Simulation summary

With PBE+U, we obtain for Rb2NaFe2F7 (I4/mmm) a formation energy from the elements of -2.78 eV/atom.
Calculations on In4P2AsSb (R3m) with DFT (PBE) yield a formation energy from the elements of -0.17 eV/atom.
Calculations on ZrSeTe (P-6m2) with revPBE (remark: doubtful: it includes the strain energy of another functional's geometry) yield a formation energy from the elements of -0.95 eV/atom.
With DFT (PBEsol), we obtain for WSnSe2Te2 (P3m1) (remark: doubtful: it includes the strain energy of another functional's geometry) a formation energy from the elements of -0.09 eV/atom.
With DFT-LDA, we obtain for ordered As2S1.5Te1.5 (C2/m) (remark: doubtful: it includes the strain energy of another functional's geometry) a formation energy from the elements of -0.05 eV/atom.
With DFT-LDA, we obtain for Ge2SbInTe5 (P3m1) (P3m1 order with 10% unlike pairs) (remark: doubtful: it includes the strain energy of another functional's geometry) a formation energy from the elements of -0.13 eV/atom.
With SevenNet-0 (machine-learned potential), we obtain for Pb2HfNbO6 (I4mm) a formation energy from the elements of -2.25 eV/atom.
Calculations on Sn2SiC2 (R3m) with PET-MAD-S 1.6 (machine-learned potential) yield a formation energy from the elements of 1.09 eV/atom.
Calculations on SnHg2SeTe2 (P-3m1) with PET-OMat-S (machine-learned potential) yield a formation energy from the elements of -0.12 eV/atom.
Calculations on RuSnS4 (Cmmm) with DFT (PBEsol) yield a formation energy from the elements of -0.20 eV/atom.
With DFT (PBEsol), we obtain for In7P5As2 (Imm2) (ordered, space group Imm2, 43% unlike pairs) a formation energy from the elements of -0.20 eV/atom.
Calculations on MgZnSn2O6 (R3) with SevenNet-0 (machine-learned potential) yield a formation energy from the elements of -1.84 eV/atom.
Calculations on Co4NbZrSi4 (C2/m) with DFT (PBE) (remark: doubtful: it includes the strain energy of another functional's geometry) yield a formation energy from the elements of -0.66 eV/atom.
With DFT (PBEsol), we obtain for Rb2CoSe2 (Ibam) (remark: not the ground state) a formation energy from the elements of -0.69 eV/atom.
Calculations on Li3PO4 (Pnma) with PBE+D3(BJ) (remark: doubtful: it includes the strain energy of another functional's geometry) yield a formation energy from the elements of -2.47 eV/atom. As measured, Li3PO4 (Pmn21) has a formation enthalpy of -2096 kJ/mol, or -2.715 eV/atom (powder, 298.15 K, evaluated thermochemical data).
With PBE+U, we obtain for TlTiV2F10 (Fdd2) a formation energy from the elements of -3.17 eV/atom.
With DFT-LDA, we obtain for Sr2TiSnO6 (P4mm) a formation energy from the elements of -3.09 eV/atom.
With DFT-LDA, we obtain for SrSnO2 (P4mm) (remark: doubtful: it includes the strain energy of another functional's geometry) a formation energy from the elements of -2.23 eV/atom.
With PET-OMat-S (machine-learned potential), we obtain for Pt3IrGe2Si2 (Pm) a formation energy from the elements of -0.57 eV/atom.
With DFT-LDA, we obtain for ordered Sn0.2Si0.8C (R3m) a formation energy from the elements of 0.05 eV/atom.
With r2SCAN meta-GGA, we obtain for Ce2CdSnO6 (R3) a formation energy from the elements of -2.53 eV/atom.
Calculations on In2Os2O7 (Fd-3m) with DFT (PBEsol) (remark: doubtful) yield a formation energy from the elements of -1.21 eV/atom.
Calculations on PbCd5S3Se3 (Cm) with SevenNet-0+D3(BJ) (machine-learned potential) yield a formation energy from the elements of -0.58 eV/atom.
With rev-vdW-DF2, we obtain for SnMoSe4 (P-3m1) a formation energy from the elements of -0.29 eV/atom.